Q: What does EAM (force field) give for MgZr3 (space group No. 139) (-1.5% biaxial strain parallel to (001)) (remark: without LO-TO splitting)?
A: The top optical phonon is 301 cm⁻¹.

Q: What does PBEsol give for CaAgZnSi2 (space group No. 119) ((001)-plane biaxial strain: +3%, cell clamped out of plane) (remark: without LO-TO splitting)?
A: The top optical phonon is 430 cm⁻¹.

Task: estimate the r2SCAN result for CrAlH6 (space group No. 148) (remark: without LO-TO splitting).
Answer: top optical phonon 2029 cm⁻¹

Q: What does HISS give for Sc3As2S (space group No. 71) (P = 20 GPa) (remark: without LO-TO splitting)?
A: The top optical phonon is 383 cm⁻¹.

Q: What does HSE06 give for Na3AuI2 (space group No. 139) (remark: without LO-TO splitting)?
A: The top optical phonon is 144 cm⁻¹.

Q: What does HSE06 give for AgGa4AlSe8 (space group No. 111) (remark: without LO-TO splitting)?
A: The top optical phonon is 367 cm⁻¹.

Task: estimate the HSE06 result for ZrCoNiSi2 (space group I-4m2) (-1% uniaxial strain along [001]) (remark: without LO-TO splitting).
Answer: top optical phonon 499 cm⁻¹

Q: What does PET-OMAD-S (machine-learned potential) give for In4AlP4Sb (space group Imm2) (remark: without LO-TO splitting)?
A: The top optical phonon is 389 cm⁻¹.

Q: What does PBEsol give for Co2RuSi2 (space group No. 139) (-1% biaxial strain parallel to (001)) (remark: without LO-TO splitting)?
A: The top optical phonon is 528 cm⁻¹.

Q: What does vdW-DF2 give for Ba2LaBiO6 (space group No. 225) (remark: without LO-TO splitting)?
A: The top optical phonon is 628 cm⁻¹.

Q: What does HISS give for LaScNi2Sn2 (space group No. 164) (P = 3 GPa) (remark: without LO-TO splitting)?
A: The top optical phonon is 252 cm⁻¹.

Q: What does r²SCAN+D3(BJ) give for Ga4TeS3 (space group No. 156) (-0.75% biaxial strain parallel to (0001)) (remark: without LO-TO splitting)?
A: The top optical phonon is 346 cm⁻¹.

Q: What does HSE06 give for WSi2 (space group No. 181) (in the unit cell of MnSi2) (remark: without LO-TO splitting)?
A: The top optical phonon is 537 cm⁻¹.
Experiment gives WSi2 (I4/mmm) a highest zone-centre phonon of 450 cm⁻¹ (film, Raman scattering).

Q: What does PBEsol give for Ta2Ni (space group No. 139) (remark: without LO-TO splitting)?
A: The top optical phonon is 214 cm⁻¹.

Q: What does PBEsol give for AuSbO4 (space group I-4) (remark: without LO-TO splitting)?
A: The top optical phonon is 715 cm⁻¹.

Task: estimate the r2SCAN result for BaBiO2I (space group No. 107) (remark: without LO-TO splitting).
Answer: top optical phonon 399 cm⁻¹

Q: What does PBEsol give for Li2Ga2Se3Te (space group No. 5) (-1% biaxial strain parallel to (010)) (remark: without LO-TO splitting)?
A: The top optical phonon is 349 cm⁻¹.

Task: estimate the PBEsol result for LaMo2Si2C (space group P4/mmm) (+2.4% uniaxial strain along [110], other dimensions held) (remark: without LO-TO splitting).
Answer: top optical phonon 510 cm⁻¹

Task: estimate the SevenNet-0 (machine-learned potential) result for KLaZr2O6 (space group No. 123) (remark: without LO-TO splitting).
Answer: top optical phonon 743 cm⁻¹

Task: estimate the SevenNet-l3i5 (machine-learned potential) result for Sn5SSe3Te (space group No. 160) (ε_[0001] = +0.75%, uniaxial) (remark: without LO-TO splitting).
Answer: top optical phonon 199 cm⁻¹

Task: estimate the r2SCAN result for K3LaBr6 (space group No. 12) (remark: without LO-TO splitting).
Answer: top optical phonon 165 cm⁻¹

Q: What does rigid-ion Morse (force field) give for BaSr2Mg2O5 (space group No. 12) (remark: without LO-TO splitting)?
A: The top optical phonon is 539 cm⁻¹.

Q: What does PET-OMat-S (machine-learned potential) give for Pb2Fe2OS2F2 (space group No. 139) (remark: without LO-TO splitting)?
A: The top optical phonon is 519 cm⁻¹.

Q: What does r2SCAN give for Ga2InAs3 (space group P3m1) (remark: without LO-TO splitting)?
A: The top optical phonon is 258 cm⁻¹.

Task: estimate the PBEsol result for monoclinic Ag2CO3 (P = 4 GPa) (remark: without LO-TO splitting).
Answer: top optical phonon 1522 cm⁻¹

Task: estimate the MACE-MPA-0 (machine-learned potential) result for Co7Ge (space group No. 225) (remark: without LO-TO splitting).
Answer: top optical phonon 262 cm⁻¹

Q: What does SevenNet-0 (machine-learned potential) give for HfZr2TiN4 (space group No. 47) (remark: without LO-TO splitting)?
A: The top optical phonon is 532 cm⁻¹.

Q: What does optPBE-vdW give for WMoIrPt (space group Pmmm) (remark: without LO-TO splitting)?
A: The top optical phonon is 179 cm⁻¹.

Q: What does r2SCAN give for AgGaSiSe4 (space group No. 82) (remark: without LO-TO splitting)?
A: The top optical phonon is 420 cm⁻¹.

Task: estimate the HSE06 result for LaMgAg2In2 (space group No. 164) (remark: without LO-TO splitting).
Answer: top optical phonon 183 cm⁻¹

Task: estimate the PBEsol result for KTl2TaO4 (space group No. 8) (remark: without LO-TO splitting).
Answer: top optical phonon 834 cm⁻¹

Task: estimate the MACE-MPA-0 (machine-learned potential) result for Sr2PdZn (space group No. 160) (remark: without LO-TO splitting).
Answer: top optical phonon 170 cm⁻¹